Calculated properties

zinc oxide ZnO [P6$_3$/mmc, hexagonal] | PBEsol+D3 (remark: doubtful: it relaxed to a cell whose proportions differ from the given one's by over 8%) | calculated band gap 0.89 eV [expt.: ZnO (P63mc): band gap 3.3 eV (298 K)]
CdZnSiGeO6 [R3] | PBE | calculated band gap 2.44 eV
ZrGa2 [Fddd], on the lattice of ZrSn2 | PBEsol | calculated band gap 0.00 eV
yttrium scandium tantalum oxide YScTa$_2$O$_8$ [P2, monoclinic], (001) plane strained biaxially by +1.5% | LDA | calculated band gap 3.85 eV
calcium zinc rhodium oxide CaZnRh$_4$O$_8$ [F$\bar{4}$3m, cubic] | PBE | calculated band gap 0.78 eV
magnesium zinc zirconium oxide MgZnZr$_2$O$_6$ [R3, rhombohedral] | PBE | calculated band gap 4.24 eV
zinc antimonide ZnSb [P6/mmm, hexagonal] | r2SCAN | calculated band gap 0.00 eV [expt.: ZnSb (orthorhombic, Pbca): band gap 0.5 eV (indirect)]
NaCl-type NaI | PW91 | calculated band gap 3.60 eV [expt.: band gap 5.9 eV (300 K, Tl-activated scintillator)]
GeS, sheet, -3% biaxial strain in its plane | HSE06@PBE | calculated band gap 1.81 eV
TiSi$_3$O$_8$ [Fmm2, orthorhombic], using the GeSi$_3$O$_8$ cell parameters | r2SCAN | calculated band gap 4.94 eV
ZrW$_2$Mo intermetallic [P2/m, monoclinic], under an applied pressure of 20 GPa | LDA | calculated band gap 0.00 eV
Sn$_2$Ti$_2$S$_5$Se$_3$ [Pm, monoclinic] | r²SCAN+rVV10 | calculated band gap 0.00 eV
VTa2NbO8 [Cmm2] | PBEsol | calculated band gap 0.00 eV
AlB$_3$N$_4$ [Pmm2, orthorhombic], under an applied pressure of 1.5 GPa | rev-vdW-DF2 | calculated band gap 2.26 eV
LaNi4Au [P-6m2], on the lattice of LaNi4Cu | PBEsol | calculated band gap 0.00 eV
Al$_2$SeS, nanosheet | PBEsol | calculated band gap 1.97 eV
hexagonal BN, uniaxial [1$\bar{1}$00] strain of +3% | GFN1-xTB (tight binding) | calculated band gap 3.25 eV [expt.: unstrained BN (h-BN, P63/mmc): band gap 6.1 eV]
TiNbCo4 [F-43m], +3% biaxial strain in the (110) plane | r2SCAN | calculated band gap 0.00 eV
lead zirconium titanium oxide Pb$_2$ZrTiO$_6$ [Pmm2, orthorhombic] | HSE06 | calculated band gap 3.68 eV
zinc mercury telluride Zn$_5$HgTe$_6$ [P3m1, trigonal] | HSE06 | calculated band gap 1.54 eV
NaPSeTe [R3m] | HSE06@PBE | calculated band gap 1.20 eV
barium calcium hafnium oxide BaCaHf$_2$O$_6$ [P4/mmm, tetragonal], under an applied pressure of 3 GPa | HSE06@PBE | calculated band gap 5.42 eV
Sr2HfRuO6 [C2/m], +1% biaxial strain in the (001) plane | PBE | calculated band gap 0.00 eV
indium gallium aluminum nitride In$_3$GaAl$_2$N$_6$ [P3m1, trigonal] | PBEsol | calculated band gap 0.23 eV
strontium lanthanum copper oxide SrLa$_2$Cu$_2$O$_6$ [I4/mmm, tetragonal], uniaxial [100] strain of -2% | PBEsol | calculated band gap 0.00 eV
Ga$_4$AsBi$_3$ [Amm2, orthorhombic] | AM05 | calculated band gap 0.00 eV
bismuth iron aluminum oxide Bi$_2$FeAlO$_6$ [R$\bar{3}$, rhombohedral], +2% biaxial (0001) strain at constant perpendicular cell length | PBEsol | calculated band gap 0.75 eV
rubidium yttrium vanadium oxide RbYV$_2$O$_6$ [P4/mmm, tetragonal] | HSE06 | calculated band gap 0.00 eV
Sn$_2$Ge$_2$Se$_3$Te [Pm, monoclinic] | LDA | calculated band gap 0.26 eV
magnesium titanium oxide MgTiO$_3$ [R3c, rhombohedral], using the MgSiO$_3$ cell parameters | HSEsol | calculated band gap 5.30 eV [expt.: unstrained MgTiO3 (R-3): band gap 3.7 eV (298 K)]
lanthanum lutetium oxide LaLuO$_3$ [P$\bar{3}$m1, trigonal], under an applied pressure of 1.5 GPa | PBE0@PBE | calculated band gap 6.15 eV [expt.: LaLuO3 (Pnma): optical gap 5.6 eV (at an unstated temperature, on a single crystal)]
SnZrSe2Te2, sheet | r2SCAN | calculated band gap 0.00 eV